Computed values

crystal  space group  case  theory  remark  result  experiment
Al4TeSeP2  Fmm2  at 3 GPa  revTPSS  -  average DOS within approximately ±0.2 eV of the Fermi level 0.328 states/eV per atom  -
tetragonal AgGaS2  -  +3% biaxial strain in the (001) plane  PET-OMat-S (machine-learned potential)  without LO-TO splitting  highest phonon wavenumber at q = 0 (without LO–TO splitting) 331 cm^-1  unstrained AgGaS2 (I-42d): highest zone-centre phonon = 368 cm⁻¹ (a transverse E mode)
HfTa2NbO8  Imm2  -  GGA-PBEsol  -  cell volume per atom 11.9 Å^3/atom  -
rhombohedral Li2ZrWO6 (lithium zirconium tungsten oxide)  R3  -  vdW-DF-cx  -  direction-averaged hole mass m_h (harmonic mean) 2.224 m_e  -
monoclinic HfTiSi2 (hafnium titanium silicide)  P2_1/m  -  PBE+SOC  -  average DOS within approximately ±0.2 eV of the Fermi level 0.268 states/eV per atom  -
MgZnO2  P3m1  -  GW (G₀W₀@PBE)  -  calculated E_g^dir 3.366 eV  MgZnO2 (alloy, P63mc): band gap = 4.5 eV (film)
BaAlGa  P-6m2  -  PET-MAD-S 1.6 (machine-learned potential)  -  modulus of rigidity (Hill average) 25.54 GPa; Young's modulus (Voigt–Reuss–Hill average) 62.84 GPa; elastic stiffness c11 83.09 GPa; elastic stiffness c12 19.70 GPa; elastic stiffness c13 24.38 GPa; elastic stiffness c33 52.36 GPa  -
rhombohedral VNbCSi  R3m  -  PET-OMat-S (machine-learned potential)  -  cell volume per atom 13.0 Å^3/atom  -
monoclinic ScAlO3 (scandium aluminum oxide)  C2/m  +1.5% biaxial strain in the (001) plane  LDA  -  direction-averaged hole mass m_h (harmonic mean) 2.138 m_e  -
rhombohedral Zr-Fe-Pd compound Zr2FePd3  R-3m  -  optB88-vdW  -  net magnetization 0.26 μ_B/atom  -
ZrTiSn2S8 (zirconium titanium tin sulfide)  -  two-dimensional structure, +0.75% biaxial strain in its plane  GGA-PBEsol  -  VBM depth below vacuum 6.63 eV  -
rhombohedral TaNb3CO3  R3m  -  MACE-MPA-0 (machine-learned potential)  -  bulk modulus 265 GPa  -
zinc-blende CdO  -  +1.5% biaxial strain in the (001) plane, other dimensions held  LAK  doubtful: the differences between the cells may be largely numerical noise or rounding  softest optical mode frequency at q = 0 (negative if unstable) 304.5 cm^-1  -
rhombohedral Hf3Nb2C5 (hafnium niobium carbide)  R-3m  +1.6% biaxial strain in the (0001) plane  LDA  -  lattice strain perpendicular to the (0001) planes -0.964 %  -
hexagonal Pt-Au compound PtAu  P-6m2  -  WC  -  average DOS within approximately ±0.2 eV of the Fermi level 0.518 states/eV per atom; mean Fermi velocity ⟨v_F⟩ 7.181 10⁵ m/s  -
orthorhombic SrAl2SnO6 (strontium aluminum tin oxide)  Imm2  at 3 GPa  GGA-PBE  -  a-axis length 5.430 Å; unit cell dimension b 7.517 Å; cell parameter along the c axis 5.201 Å; mass density 5.574 g/cm^3; average nearest-neighbor distance ⟨d_NN⟩ 1.959 Å; mean Sn-site bond distance (CN = 5) 2.121 Å  -